tetragonal CO₂ (P4₂/mnm, no. 136) / CHGNet 0.3.0+D3(BJ) (machine-learned potential) / volume 16 Å³/atom; vs measured: CO2 (Pa-3): volume = 14.82 Å³/atom (150 K, diffraction)